Crystal & Symmetry & Method & Remark & Result & measured \\
\hline
monoclinic bismuth disulfide & C2/m & DFT-HSE06 & - & theoretical minimum vertical gap between the valence and conduction bands 1.91 eV; theoretical E$_{g}$^SOC 1.23 eV & band gap = 1.1 eV (monoclinic high-pressure phase, powder, UV-Vis-NIR spectroscopy) \\
α-lithium gallate & - & DFT-HSE06 & - & theoretical minimum vertical gap between the valence and conduction bands 6.12 eV & LiGaO2 (Pna21): band gap = 5.2 eV \\
triclinic Tl$_{4}$Sn$_{3}$O$_{12}$ & P$\bar{1}$ & DFT-HSE06 & - & theoretical minimum vertical gap between the valence and conduction bands 1.28 eV & - \\
BeGa2SiN4 & Pna21 & DFT-HSE06 & - & theoretical minimum vertical gap between the valence and conduction bands 4.98 eV & - \\
monoclinic Zr$_{2}$GeO$_{6}$ & C2/c & DFT-r2SCAN & - & theoretical minimum vertical gap between the valence and conduction bands 4.60 eV & - \\
rhombohedral Ca$_{2}$YbCd$_{2}$As$_{2}$Se$_{2}$ & R$\bar{3}$m & DFT-HSE06 & - & theoretical minimum vertical gap between the valence and conduction bands 1.71 eV & - \\
RbLuO2 & R-3m & DFT-r2SCAN & - & theoretical minimum vertical gap between the valence and conduction bands 4.08 eV & - \\
tetragonal Cu$_{2}$MgSiSe$_{4}$ & I$\bar{4}$2m & DFT-PBEsol & - & theoretical minimum vertical gap between the valence and conduction bands 0.78 eV & - \\
Tm2O3 & Ia-3 & DFT-HSE06 & 4f levels left out & theoretical minimum vertical gap between the valence and conduction bands 5.65 eV & band gap = 5.48 eV (optical spectra) \\
rhombohedral lead metastannate & R$\bar{3}$ & DFT-HSE06 & - & theoretical minimum vertical gap between the valence and conduction bands 4.40 eV; theoretical E$_{g}$^SOC 4.16 eV & PbSnO3 (Fd-3m): band gap = 2.8 eV (powder, UV-vis diffuse reflectance) \\
LiBe2GaS4 & I-4 & DFT-HSE06 & - & theoretical minimum vertical gap between the valence and conduction bands 4.09 eV; theoretical density 2.78 g/cm^3; energy relative to competing phases 37 meV atom⁻¹ & - \\
tetragonal KBaZrSbO$_{6}$ & P4/nmm & DFT-HSE06 & - & theoretical minimum vertical gap between the valence and conduction bands 5.05 eV & - \\
CdZnPBr & Pna21 & DFT-HSE06 & - & theoretical minimum vertical gap between the valence and conduction bands 2.41 eV; theoretical E$_{g}$^SOC 2.39 eV & - \\
orthorhombic copper aluminum ditelluride & Pca2$_{1}$ & DFT-HSE06 & - & theoretical minimum vertical gap between the valence and conduction bands 1.74 eV & CuAlTe2 (I-42d): band gap = 2.06 eV \\
tetragonal InNbO$_{3}$ & P4mm & DFT-HSE06 & - & theoretical minimum vertical gap between the valence and conduction bands 1.76 eV & - \\
orthorhombic Si$_{3}$C$_{3}$H$_{4}$ & C222$_{1}$ & DFT-HSE06 & - & theoretical minimum vertical gap between the valence and conduction bands 3.92 eV & - \\
monoclinic Ge$_{2}$Sb & C2/m & DFT-r2SCAN & - & theoretical minimum vertical gap between the valence and conduction bands 0.59 eV & - \\
LTA-type zeolite silica & - & DFT-HSE06 & - & theoretical minimum vertical gap between the valence and conduction bands 7.37 eV & SiO2 (P42/mnm): optical gap = 8.75 eV (single crystal, 290 K, optical absorption threshold) \\
hexagonal Gd$_{5}$Si$_{3}$O$_{12}$N & P6$_{3}$/m & DFT-HSE06 & - & theoretical minimum vertical gap between the valence and conduction bands 3.39 eV & - \\
rhombohedral CaGeN$_{2}$ & R$\bar{3}$m & DFT-HSE06 & - & theoretical minimum vertical gap between the valence and conduction bands 3.21 eV; theoretical E$_{g}$^SOC 3.21 eV; theoretical density 5.26 g/cm^3; energy relative to competing phases 330 meV atom⁻¹ & - \\
monoclinic Mg$_{6}$TiO$_{8}$ & C2/m & DFT-HSE06 & - & theoretical minimum vertical gap between the valence and conduction bands 4.63 eV; theoretical density 3.61 g/cm^3; energy relative to competing phases 28 meV atom⁻¹ & - \\
orthorhombic Ba$_{3}$Sr$_{2}$Sn$_{4}$O$_{13}$ & Cmcm & DFT-HSE06 & - & theoretical minimum vertical gap between the valence and conduction bands 3.09 eV; theoretical E$_{g}$^SOC 3.05 eV & - \\
monoclinic ZnAl$_{2}$Te$_{2}$Se$_{2}$ & C2 & DFT-HSE06 & - & theoretical minimum vertical gap between the valence and conduction bands 2.34 eV; theoretical E$_{g}$^SOC 2.20 eV & - \\
orthorhombic AlGeVO$_{5}$ & Pnma & DFT-r2SCAN & - & theoretical minimum vertical gap between the valence and conduction bands 1.07 eV & - \\